Computed values

Measurements on BP (zinc blende, F-43m) find a highest zone-centre phonon of 794 cm⁻¹ (300 K, Raman scattering). Within hybrid DFT (HSE06), wurtzite BP (remark: without LO-TO splitting) is found to have an ω_max(Γ) of 839 1/cm.